We ran r²SCAN on SrTiIrGa (F-43m, no. 216) and found that its lowest zone-center optical phonon frequency (negative if imaginary) is 116.2 cm-1. We ran PET-MAD-S 1.6 (machine-learned potential) on Si2CGe (Pmm2, no. 25) (-1.5% strain applied along the [010] axis) and found that its cell volume per atom is 15.3 A^3/atom. We ran PET-OMat-S (machine-learned potential) on MgNbRh2 (P4/mmm, no. 123) and found that its B_0 is 130 GPa. We ran r²SCAN on CrB-type CaSi (Cmcm) (-1% uniaxial strain along [100]) and found that its electrical resistivity at 300 K is 34.3 μΩ·cm. When unstrained CaSi (CrB type, Cmcm) is measured, the resistivity is 61.8 μΩ cm (300 K, four-point van der Pauw). We ran PET-MAD-S 1.6 (machine-learned potential) on Cs2SrCaCl6 (Fm-3m, no. 225) and found that its B_0 is 25 GPa. When ScAlN2 (P-4m2, no. 115) (biaxially strained by -1% in the (001) plane) is calculated with HSE, the theoretical smallest valence-to-conduction band gap at the same k-point is 4.241 eV. When Cu2CdTiS4 (I-42m) (-0.5% uniaxial strain along [100]) is calculated with PET-OMat-S (machine-learned potential), the strain energy E_s is 0.048 meV atom⁻¹ and the uniaxial stress σ (positive in tension) is -0.163 GPa. We ran GGA-PBEsol on Be2Zn5S4Se3 (R3m, no. 160) and found that its E_f is -0.78 eV per atom. We ran r²SCAN on silver indium telluride (P-4m2, no. 115) and found that its cell volume per atom is 34.0 A^3/atom. In experiments on AgInTe2 (I-42d), the volume is 33.02 Å³/atom (diffraction). We ran HSE06+BSE on K2LiGaF6 (Fm-3m) and found that its binding energy of the lowest zero-momentum exciton is 2.220 eV, its first bright exciton energy E_X is 7.305 eV and its BSE refractive index at 589 nm is 1.523. When Li2H6PtO6 (P-3, no. 147) (biaxially strained by -0.75% in the (0001) plane) is calculated with HSE06+D3 (remark: without LO-TO splitting), the highest optical phonon frequency at Γ is 3679 cm-1. When Ba2SH2 (P-3m1, no. 164) (under 8 GPa pressure) is calculated with r²SCAN, the lowest zone-center optical phonon frequency (negative if imaginary) is 84.00 cm-1, the average ε_∞ is 4.285, the directionally averaged long-wavelength refractive index is 2.070 and the birefringence Δn (n_e − n_o) is 0.008. When Sc2Au4ZnGa (P4/mmm, no. 123) is calculated with MACE-MPA-0 (machine-learned potential), the B_0 is 97 GPa. When La2PdSn3 (Cm) is calculated with WC, the density of states N(E) averaged over approximately E_F ± 0.2 eV is 0.627 states/eV per atom. When Al2STe2 (Imm2) is calculated with LMBJ, the theoretical E_g is 3.00 eV. When thallium(I) selenide (P-3m1, no. 164) (using the In2Se cell parameters) is calculated with SevenNet-0 (machine-learned potential), the lowest zone-center optical phonon frequency (negative if imaginary) is 50.99 cm-1.